DFT results

Compound, Symmetry, Case, experiment, Theory, Theoretical band-gap energy [eV]
InGaAl2N4, P-42m, -, -, PBE0@PBE, 3.77
TiSiC2, "P-4m2, #115", -, -, r2SCAN meta-GGA, 0.83
PbF2, "Fm-3m, #225", -, "band gap 5.84 eV (298 K, reflectance)", HSEsol, 5.64
antifluorite Na2S, -, (001) in-plane biaxial strain of -1%, -, GW (G₀W₀@PBE), 4.26
zinc-blende AlAs, "F-43m, #216", (110) in-plane biaxial strain of +0.75%, "unstrained AlAs (zincblende, F-43m): band gap 2.15 eV (300 K, indirect, excitonic gap, photoluminescence)", GW (G₀W₀@LDA), 1.83
MgAgAs-type ScAuSn, -, -, -, HSE06 hybrid DFT, 0.58
MgCu2Ge, "Fm-3m, #225", fixed LiCu2Ge cell, -, LDA (VWN), 0.00
MgCd2S3, "I-4m2, #119", -, -, HSE06@PBE, 2.69